Simulation summary

## monoclinic indium(III) oxide (In$_2$O$_3$) (C2/m), using the Sc$_2$O$_3$ cell parameters
GW (G0W0@PBEsol) results
calculated lowest direct band-gap energy E$_{dir}$: 2.560 eV
expt.: unstrained In2O3 (cubic bixbyite, Ia-3): optical gap = 3.75 eV

## triclinic KNaCdSiS$_2$Se$_2$ (P1)
HSE06 results
calculated lowest direct band-gap energy E$_{dir}$: 3.058 eV

## tetragonal Mg$_4$Zn$_3$O$_7$ (I4/mmm), biaxially strained by -3% in the (001) plane
r2SCAN results
calculated lowest direct band-gap energy E$_{dir}$: 3.584 eV

## rhombohedral ordered Sn$_{0.3}$Ge$_{0.1}$Si$_{0.6}$ (R3m)
HSEsol results
calculated lowest direct band-gap energy E$_{dir}$: 0.489 eV
harmonic mean of the directional hole effective masses: 0.166 m0

## ScIn2AlN4 (Amm2), at 12 GPa
MVS results
calculated lowest direct band-gap energy E$_{dir}$: 2.285 eV

## InAlB2P4 (Pmm2), at 5 GPa
evGW0@PBEsol results
calculated lowest direct band-gap energy E$_{dir}$: 1.038 eV

## cubic Ca$_6$ZrS$_8$ (Fm-3m)
optB88-vdW results
calculated lowest direct band-gap energy E$_{dir}$: 2.023 eV

## Rb3Ag2I5 (Immm)
r²SCAN+D3(BJ)-ATM results
calculated lowest direct band-gap energy E$_{dir}$: 3.041 eV

## tetragonal Na$_2$LiTaS$_4$ (P-42m)
TPSSh results
calculated lowest direct band-gap energy E$_{dir}$: 4.159 eV

## Li2Be2PAs (P4mm)
M06-2X results
calculated lowest direct band-gap energy E$_{dir}$: 4.107 eV

## orthorhombic barium orthostannate (Ba$_2$SnO$_4$) (Pbam)
MS1 results
calculated lowest direct band-gap energy E$_{dir}$: 3.056 eV

## monoclinic AsSe$_2$ (C2/m)
HSE06+D3(BJ) results
calculated lowest direct band-gap energy E$_{dir}$: 1.429 eV

## zinc-blende gallium antimonide (F-43m), biaxially strained by -1% in the (001) plane
HSE06 results
calculated lowest direct band-gap energy E$_{dir}$: 0.854 eV
energy relative to the unstrained structure: 1.927 meV per atom
⟨σ$_∥$⟩ (tension positive): -0.983 GPa
expt.: unstrained GaSb (F-43m): band gap = 0.67 eV

## hexagonal Y$_3$CuSnS$_7$ (P6$_3$), biaxially strained by +3% in the (0001) plane
PBEsol results
calculated lowest direct band-gap energy E$_{dir}$: 1.828 eV

## WMo2S2Se4 (Cm), +1.2% uniaxial strain along [010]
TASK results
calculated lowest direct band-gap energy E$_{dir}$: 1.524 eV

## BaCaSnO4 (Cmcm), on the lattice of BaSrSnO4
HSE06 results
calculated lowest direct band-gap energy E$_{dir}$: 4.097 eV

## LiBSe2 (I-42d), at 4.5 GPa
LDA results
calculated lowest direct band-gap energy E$_{dir}$: 1.736 eV

## trigonal NaLiMgTe$_2$ (P3m1)
HSE06 results
calculated lowest direct band-gap energy E$_{dir}$: 2.720 eV

## orthorhombic NaBiZr$_2$O$_6$ (Imm2)
sX-LDA results
calculated lowest direct band-gap energy E$_{dir}$: 4.229 eV

## rhombohedral BeHg$_2$ZnTe$_4$ (R3m), biaxially strained by +1.2% in the (10-10) plane
GW (G0W0@r²SCAN) results
calculated lowest direct band-gap energy E$_{dir}$: 0.704 eV

## orthorhombic In$_2$GaAl$_3$As$_6$ (C222)
PBEsol+D3 results
calculated lowest direct band-gap energy E$_{dir}$: 0.898 eV

## LuH2Cl (R-3m), on the lattice of LuH2Br
r²SCAN+rVV10 results
calculated lowest direct band-gap energy E$_{dir}$: 2.252 eV

## monoclinic Cs$_2$WO$_2$S$_2$ (C2/c)
r2SCAN results
calculated lowest direct band-gap energy E$_{dir}$: 3.200 eV

## tetragonal ordered Sc$_{0.5}$Al$_{0.5}$N (P4/mmm), biaxially strained by +1.6% in the (001) plane
DD-r²SCANH results
calculated lowest direct band-gap energy E$_{dir}$: 1.902 eV

## β-cristobalite silica (I-42d), +1% [110] uniaxial strain
HSE06 results
calculated lowest direct band-gap energy E$_{dir}$: 7.642 eV
expt.: unstrained SiO2 (P42/mnm): optical gap = 8.75 eV (single crystal, 290 K, optical absorption threshold)

## tetragonal ordered GaAs$_{0.5}$P$_{0.25}$Sb$_{0.25}$ (I-4)
HISS+SOC results
calculated lowest direct band-gap energy E$_{dir}$: 1.468 eV

## tetragonal KBaSeCl (P4/mmm)
M06-2X results
calculated lowest direct band-gap energy E$_{dir}$: 5.315 eV

## monoclinic ordered Ca$_2$PI$_{0.5}$Br$_{0.5}$ (P2/m)
HSE06 results
calculated lowest direct band-gap energy E$_{dir}$: 2.412 eV
harmonic mean of the directional hole effective masses: 0.706 m0

## monoclinic ordered Ga$_{0.25}$Al$_{0.75}$N (C2/m), pressurized to 4 GPa
GLLB-SC results
calculated lowest direct band-gap energy E$_{dir}$: 5.888 eV
expt.: Ga0.25Al0.75N (alloy, wurtzite, P63mc): band gap = 5.25 eV (film, 300 K, deep-UV photoluminescence)

## tetragonal Na$_2$Bi$_2$O$_2$SSe (P4mm), uniaxially strained by +1.5% along [001], zero transverse strain
LDA results
calculated lowest direct band-gap energy E$_{dir}$: 1.293 eV

## cubic Fr$_2$PdH$_6$ (Fm-3m), pressurized to 4 GPa
HSE06 results
calculated lowest direct band-gap energy E$_{dir}$: 4.118 eV

## tetragonal B$_2$AsN (P-4m2), pressurized to 2 GPa
B3PW91 results
calculated lowest direct band-gap energy E$_{dir}$: 1.217 eV